DFT results

- Pb7C3Ge4 (R3m): PET-MAD-S 1.6 (machine-learned potential) (remark: without LO-TO splitting) top zone-centre optical mode 468 cm-1
- MoSSe (P63mc), (0001)-plane biaxial strain: +2.4%: rev-vdW-DF2 min. optical phonon freq. at Γ (imag. as negative) 27.17 cm-1
- O6Si2Ti (C2), (001)-plane biaxial strain: -1.6%: DFT-PBEsol calculated bandgap 4.33 eV
- GST225 (Cm): DFT (r2SCAN) shortest Te–X distance (X in the first shell) 2.710 Å, maximum first-shell bond length around tellurium 3.394 Å
- Cr3Ge (Pm-3m): PW91 DOS within ~0.2 eV of EF 1.375 states/eV per atom, average band velocity magnitude at EF 2.376 10⁵ m/s
- CoFe2Ni (Pmm2), in the unit cell of Fe2PdNi: DFT (LDA) calculated bandgap 0.00 eV
- BiCl3, sheet: hybrid DFT (HSE06) ionization energy 8.54 eV
- Hf3N5Zr2 (C2/m), uniaxially strained by -0.8% along [001]: DFT-PBE density of states at the Fermi level 0.310 states/eV per atom, E_strain 1.016 meV per atom, σ_uniaxial (tensile > 0) -3.544 GPa
- Al7Mo6 (R-3m), uniaxially strained by -0.8% along [11-20]: SevenNet-0 (machine-learned potential) E_strain -0.086 meV per atom, σ_uniaxial (tensile > 0) -0.692 GPa
- O6RuSr2Ti (I4/m), (001)-plane biaxial strain: +0.8%: DFT-PBE volume per atom 12.4 Å³ per atom
- AsGa3NP (P3m1), in the unit cell of Al3NPAs: DFT-PBEsol mean distance to the closest neighbouring atom 2.158 Å, d_avg (Ga site to first-shell neighbours) 2.226 Å
- spinel zinc indate (Fd-3m): SevenNet-0 (machine-learned potential) ΔHf -1.55 eV per atom
- Cs3BrI2 (I4/mmm): DFT-PBE calculated smallest direct gap 4.000 eV
- cobalt disilicide (I4/mmm): DFT (LDA) (remark: doubtful: it includes the strain energy of another functional's geometry) relative energy E_rel (reference: Cmce structure) 363.4 meV per atom
- AlN2Zr (P-3m1): SCAN DOS within ~0.2 eV of EF 0.241 states/eV per atom
- P2PbRu (R3m), under an applied pressure of 8 GPa: DFT-PBEsol volume per atom 20.1 Å³ per atom
- AlSi2Y2 (Immm), (001)-plane biaxial strain: +1.5%: DFT-PBEsol calculated bandgap 0.00 eV
- rock-salt hafnium(III) nitride (Fm-3m): DFT (LDA) volume per atom 11.1 Å³ per atom [experiment: volume 11.53 Å³/atom (diffraction)]
- rock-salt MgS (Fm-3m), at 10 GPa: PBEsol+D3(BJ)-ATM (remark: without LO-TO splitting) top zone-centre optical mode 332 cm-1 [experiment: MgS (Fm-3m) at ambient pressure: highest zone-centre phonon 240 cm⁻¹ (infrared spectroscopy)]
- C2MoN4NbTa4 (P3m1): DFT-PBE ΔHf -0.83 eV per atom
- cubic titanium trialuminide: DFT (r2SCAN) bulk modulus K 116 GPa [experiment: TiAl3 (tI8, I4/mmm): bulk modulus 105.6 GPa (polycrystal, average of single-crystal constants)]
- HgSSeZn (Pmm2), (001)-plane biaxial strain: -3%: DFT (r2SCAN) maximum first-shell bond length around zinc 2.438 Å, εzz (z normal to the (001) plane) 3.914 %
- Al4Ga3InN8 (Cm), uniaxially strained by +1.5% along [001]: HSE03 calculated smallest direct gap 3.056 eV
- LiS2Sc (P-6m2): PET-MAD-S 1.6 (machine-learned potential) ΔHf -1.87 eV per atom